Computed values

* Zr3Co3Ge2Si (P-62m): PET-OMat-S (machine-learned potential) V/N 15 Å^3/atom
* CaFCl (P6_3/mmc): RPBE calculated minimum direct band gap 5.760 eV
* Sr4PtO6 (R-3c), -2% uniaxial deformation along [1-100]: DFT (PBEsol) a 9.570 Å, c-axis lattice parameter 11.91 Å, D_calc 6.675 g cm⁻³, mean NN distance 2.234 Å, shortest center-to-vertex distance in the Sr coordination polyhedron 2.443 Å, d_max from Sr to its first coordination shell 2.758 Å; vs experiment: unstrained Sr4PtO6 (K4CdCl6 type, R-3c): a = 9.748, c = 11.879 Å
* ScInN2 (R-3m): PET-MAD-S 1.6+D3(BJ) (machine-learned potential) E_f -1.2 eV atom⁻¹
* Si2GeSn (P3m1), +1.6% uniaxial strain along [11-20], other dimensions held: DFT (PBEsol) mean NN distance 2.437 Å, shortest center-to-vertex distance in the Ge coordination polyhedron 2.470 Å, d_max from Ge to its first coordination shell 2.654 Å
* TiSiP2I2 (Pm), at 1 GPa: r2SCAN+D3(BJ) d_max from Ti to its first coordination shell 2.909 Å, volume change -5.173 %
* Fe3Ni2 (C2/m), -2.25% uniaxial strain along [001], other dimensions held: DFT (PBE) net spin moment 1.8 Bohr magnetons per atom; vs experiment: unstrained Fe0.6Ni0.4 (alloy, Fm-3m): saturation moment per atom = 1.673 μB (5 K, SQUID magnetometry)
* K3FeTi7O17 (Cm): PBE+U calculated band gap on the k-point mesh, which may exceed the true gap (0 if below 0.1 eV) 2.38 eV
* Rb2YAuCl6 (Fm-3m): SevenNet-0 (machine-learned potential) E_f -1.8 eV atom⁻¹
* CrNbS2O10 (P4): LAK maximum spin magnetic moment on a single atom 2.491 Bohr magnetons
* Zn5S4Se (R3m): PET-MAD-S 1.6 (machine-learned potential) V/N 20 Å^3/atom
* SnSi3C2Ge2 (Cmm2), at 7.5 gigapascals: r2SCAN meta-GGA calculated band gap E_g 0.0 eV
* iron palladium (R-3m): DFT (PBE) lowest zone-center optical phonon frequency (negative if imaginary) 110.5 cm-1
* monoclinic Na3YCl6 (P21/c): r2SCAN meta-GGA E_f -2.3 eV atom⁻¹
* ZnSnO3 (Cm): DFT (PBEsol) DOS(E_F) 0.041 states/eV per atom
* Ti2NbVO8 (Immm), ε_biax = -2.4% in the (010) plane: DFT (PBEsol) a 5.755 Å, lattice parameter b 6.584 Å, c-axis lattice parameter 6.430 Å, D_calc 5.010 g cm⁻³, mean NN distance 1.927 Å, shortest center-to-vertex distance in the Ti coordination polyhedron 1.924 Å
* BaHfSi3O9 (P-6c2), ε_biax = -0.8% in the (0001) plane: r2SCAN meta-GGA direction-averaged hole mass m_h (harmonic mean) 3.007 mₑ, elastic strain energy 1.233 meV/atom, mean in-plane stress σ_∥ (positive = tensile) -1.469 GPa
* FeCoPdB (I-4): DFT (PBE) maximum spin magnetic moment on a single atom 2.650 Bohr magnetons
* RuCuTi2 (P4/mmm), on the lattice of RuCuAl2: DFT (PBEsol) ρ_0λ within the basal plane 9.823 10⁻¹⁶ Ω m², ρ_0 × λ (∥ c) 7.279 10⁻¹⁶ Ω m²
* PdCo2Si6 (Immm): LAK DOS near E_F (about ±0.2 eV) 0.251 states/eV per atom
* Os2CdZn4Ga (R-3m): PET-OMAD-S (machine-learned potential) V/N 14 Å^3/atom
* beta-zinc metaphosphate, -0.5% uniaxial deformation along [010]: DFT (PBEsol) V/N 13 Å^3/atom; vs experiment: unstrained ZnP2O6 (Cc): volume = 13.17 Å³/atom (293 K, diffraction)
* CaMgGe (F-43m): DFT (PBEsol) calculated minimum direct band gap 1.135 eV
* InWO3 (Pm-3m), +1.5% uniaxial deformation along [001]: PBE+rVV10L elastic strain energy 2.538 meV/atom, σ_uniaxial (tensile > 0) 4.305 GPa